Computed values

Crystal	Space group	System	Functional	Result	experimental value
GaGe2Te	R3m	temperature: 300, doping: 20	a constant relaxation time in r2SCAN with spin-orbit coupling	n-type Seebeck coefficient S (CRTA, n = 10²⁰ cm⁻³, T = 300 K) -70 μV K⁻¹; S (p-type, 10²⁰ cm⁻³, 300 K, constant τ) 50 μV K⁻¹	-
bismutocolumbite (bismuth niobate)	-	-	HSE06	ε∞ 5.07; lowest Γ-point optical vibrational wavenumber 32 1/cm; highest Γ-point phonon frequency including LO–TO splitting 907 1/cm	-
NaCl-type tin monoselenide	-	-	r2SCAN with spin-orbit coupling	r²SCAN bandgap Eg with SOC 0.20 eV; r2SCAN topological gap 0.20 eV	-
AlPaTiO6	P312	-	r2SCAN	magnetic moment per atom 0.00 Bohr magnetons per atom	-
ZrSnO4	Pnc2	-	r2SCAN	mass per unit volume 6.23 g/cm^3; energy above the lowest-energy combination of other phases 44 meV atom⁻¹; cohesion energy 6.15 eV per atom	-
Y2ScTc	Pnma	-	r2SCAN	heat of formation -0.08 eV per atom	-
LiCd3	I4/mmm	-	PBEsol	mass per unit volume 7.52 g/cm^3; total DOS at the Fermi energy 0.25 per eV per atom	-
LaPd5	P6/mmm	-	r2SCAN	mass per unit volume 10.07 g/cm^3; energy above the lowest-energy combination of other phases -36 meV atom⁻¹; cohesion energy 4.67 eV per atom; total DOS at the Fermi energy 0.99 per eV per atom	-
NaSrLaBr6	P-31c	-	r2SCAN	mass per unit volume 3.75 g/cm^3; cohesion energy 3.83 eV per atom	-
Sb2I3Cl3	R3	-	r2SCAN+D4	mass per unit volume 3.78 g/cm^3	-
AgPbMgF5	P2_1/c	-	r2SCAN	mass per unit volume 6.77 g/cm^3; cohesion energy 4.16 eV per atom	-
MgSn2WO6	R3m	-	r2SCAN	electron effective mass 1.96 m_0	-
LuNi2In	Fm-3m	-	r2SCAN	heat of formation -0.41 eV per atom	-
LiZnN	F-43m	-	r2SCAN	heat of formation -0.39 eV per atom	formation enthalpy = -0.475 eV/atom (powder, high-temperature oxide melt drop solution calorimetry)
Mg3Hg2Sn	Pmma	-	PBEsol	mean atomic volume 21.4 Å³/atom	-
HfCuSi2	P4/nmm	-	linear response in r2SCAN	electron-phonon coupling constant λ 0.38	-